Simulation summary

Calculations on rhombohedral Li$_2$CuAl [R$\bar{3}$m] with linear response in PBEsol yield an electron-phonon coupling constant of 0.34.
Calculations on LiMgBN2 [I-4m2] with at 0 K, r²SCAN yield a largest component of the clamped Pockels tensor of 0.35 pm/V, a max. n³r^S of 1.6 pm/V and a best-direction ratio of clamped n³r to the dielectric constant along the field of 0.27 pm/V.
Calculations on tetragonal SrCuZnH [P4/nmm] with r²SCAN yield an enthalpy of formation of -0.26 eV per atom.
With r²SCAN, for the best-conducting or the mean polarisation, we obtain for Heusler YPd$_2$Sn a first plasmon energy E$_p$ (best-conducting or mean polarisation) of 12.77 eV.
Calculations on Na3YF6 [R3] with r²SCAN yield a high-frequency dielectric constant ε$_∞$ of 1.91, a lowest optical phonon frequency at Γ of 135 cm⁻¹ and an ω$_{max}$(Γ) with LO–TO splitting of 493 cm⁻¹.
With HSE, we obtain for monoclinic Tl$_2$CO$_3$ [C2/m] (remark: without LO-TO splitting) a maximum zone-center phonon frequency (no LO-TO splitting) of 1482 cm⁻¹.
As measured, NaSnAs (P63mc) has a smallest direct gap of 0.76 eV (powder, diffuse reflectance). Calculations on orthorhombic NaSnAs [Pca2$_1$] with HSE yield a computed minimum direct band gap of 0.92 eV.
Experimentally, Bi2Ti4O11 (C2/c) has a density of 6.1 g/cm³ (single crystal, pycnometric). With r²SCAN, we obtain for monoclinic Bi$_2$Ti$_4$O$_{11}$ [C2/c] a D$_{calc}$ of 6.24 g/cc, an energy above the lowest-energy combination of other phases of -5 meV per atom and a cohesion energy of 5.96 eV per atom.